We ran HSE06 on the (100) face of Sc4FeCo3 in No. 139 (t_film = 6.5 Å) and found that its computed VBM–CBM gap is 0.00 eV.
We ran r²SCAN on bismuth on the germanium site in Na2GeHfSe4 in No. 10 (1 out of 4) and found that its a-axis lattice constant is 7.007 angstrom, its b lattice parameter is 3.939 angstrom, its c-axis length is 7.204 angstrom, its avg. dopant–NN distance (6 neighbors) is 2.887 angstrom and its change in average atomic volume is 1.371 %.
When the (10-10) face of SrPd2Al in No. 194 (t_film = 11.3 Å) is calculated with GAM (remark: doubtful: it includes the strain energy of another functional's geometry), the specific surface energy is 0.99 J m-2.
We ran HSE06 on a freestanding sheet of RhGaSe3 and found that its computed maximum gap around the Fermi energy is 1.626 eV and its computed energy gap between occupied and unoccupied states is 1.626 eV.
We ran SevenNet-l3i5 (machine-learned potential) on the (10-11) face of ScCr6Ge6 in No. 191 (t_film = 7.6 Å) and found that its specific surface energy is 1.61 J m-2.
When the (010) surface of FrLi2As in Pmmn (17.6 Å film) is calculated with r2SCAN+D3(BJ)+SOC, the specific surface energy is 0.45 J m-2.
When InGa2AlSb4 in No. 115 is calculated with r2SCAN50, the computed maximum gap around the Fermi energy is 2.761 eV and the computed energy gap between occupied and unoccupied states is 2.761 eV.
When gallium on the platinum site (site 2 of 3) in Sr2Pt4NiGe3 in No. 115 (25% Ga substitution) is calculated with HISS, the density of electronic states g(E) within roughly 0.4 eV on either side of the Fermi level is 0.424 states/eV per atom.
When a neutral native zirconium interstitial in Zr2Cu2GeSiP2 in No. 115 (32 atoms per supercell) is calculated with r2SCAN+SOC, the density of electronic states g(E) within roughly 0.4 eV on either side of the Fermi level is 0.264 states/eV per atom.
When the neutral francium vacancy in Fr2LiInCl6 in No. 225 (30-atom supercell, elemental reference states) is calculated with r²SCAN, the formation enthalpy is 6.15 eV.
We ran r²SCAN on orthorhombic WP2 and found that its a-axis lattice constant is 3.183 angstrom, its b lattice parameter is 11.17 angstrom and its c-axis length is 4.991 angstrom. When it is measured, a = 3.164, c = 4.98 Å (orthorhombic Cmc2_1, powder X-ray diffraction, on the paper's own axes).
We ran r2SCAN+D3(BJ) on GeS2 in No. 137 and found that its c44 is 4.45 GPa.
We ran DD-RSH-CAM on the neutral hydrogen vacancy (site 4 of 5) in KMgH9C2O10 in No. 2 (46 atoms per supercell) (remark: doubtful) and found that its computed maximum gap around the Fermi energy is 7.277 eV.
When the (110) surface of MnCoCdSi in P4mm (7.8 Å film) is calculated with r2SCAN+rVV10, the work function is 4.56 eV.
When La2YLuO6 in No. 14 is calculated with SevenNet-0 (machine-learned potential), the formation energy from the elements is -3.55 eV per atom.
We ran rMS-RPBEl on the neutral calcium vacancy in CaIrPtSi2 in No. 129 (30 atoms per supercell) and found that its density of electronic states g(E) within roughly 0.4 eV on either side of the Fermi level is 0.377 states/eV per atom.
When Co3Pd2Ni5 in No. 8 is calculated with r²SCAN, the a-axis lattice constant is 9.153 angstrom, the b lattice parameter is 2.576 angstrom and the c-axis length is 9.810 angstrom.
We ran HSE12s on WSSe in No. 51 and found that its computed VBM–CBM gap is 1.35 eV. In the lab, WSSe (P3m1) shows an optical gap of 1.84 eV (film, 1 layer, photoluminescence band centre).
We ran MS-B86bl on InGa7AsP7 in No. 25 (dopants on nearby sites) (remark: doubtful: it includes the strain energy of another functional's geometry) and found that its energy of the pair relative to the two isolated defects is -0.010 eV.
When S substituting for O (3-fold site) in Ca4Al6O13 in I-43m (3.85% S) is calculated with r²SCAN, the computed maximum gap around the Fermi energy is 4.041 eV and the computed energy gap between occupied and unoccupied states is 4.041 eV.
We ran HSE06 on neutral antisite gold on the palladium sublattice (site 5 of 5) in ZrPd14Au in No. 123 (32 atoms per supercell) and found that its density of electronic states g(E) within roughly 0.4 eV on either side of the Fermi level is 0.750 states/eV per atom.
We ran HSE06 on a freestanding sheet of Co2NiTe6 in No. 162 (1 layer thick) and found that its computed VBM–CBM gap is 0.00 eV.
When molybdenum on the scandium site in ScZrN2 in No. 123 (1 out of 8) is calculated with rMS-RPBEl (remark: doubtful: it includes the strain energy of another functional's geometry), the substitution energy is 3.59 eV.
We ran r²SCAN on BeCd2HgTe4 in No. 25 and found that its a-axis lattice constant is 4.446 angstrom, its b lattice parameter is 8.931 angstrom and its c-axis length is 6.395 angstrom.
We ran HSE06 on the (10-10) surface of SrAu6Si in R-3m (5.8 Å film) (remark: doubtful: it includes the strain energy of another functional's geometry) and found that its specific surface energy is 0.65 J m-2.
When neutral antisite tantalum on the titanium sublattice (site 3 of 3) in Ti3TaWC5 in No. 160 (40 atoms per supercell) is calculated with r²SCAN, the density of electronic states g(E) within roughly 0.4 eV on either side of the Fermi level is 0.260 states/eV per atom.
When LaPdAgAl2 in No. 35 is calculated with r²SCAN, the a-axis lattice constant is 6.182 angstrom, the b lattice parameter is 18.74 angstrom and the c-axis length is 10.66 angstrom.
When Cd substituting for Ag (12-fold site) in Ag3Cu4 in I4/mmm (1 in 15) is calculated with PBEsol, the substitution energy is -0.27 eV.
We ran r²SCAN on the (100) surface of Pt4Ni5 in I4/mmm (15.6 Å film) and found that its mean nearest-neighbour distance is 2.491 angstrom, its extent of the slab's atomic coordinates along the surface normal is 14.40 angstrom and its minimum distance between any two atoms is 2.376 angstrom.
When TaPd2Cu in No. 139 is calculated with PET-OMAD-S (machine-learned potential), the c44 is 95.24 GPa and the Poisson's ratio from the Hill-averaged bulk and shear moduli is 0.337.
We ran GAM on Mg6SSe5 in No. 12 and found that its formation energy from the elements is -0.73 eV per atom.
We ran r²SCAN on the (100) face of In4GaP2As3 in No. 5 (t_film = 18.7 Å) and found that its computed VBM–CBM gap is 1.11 eV.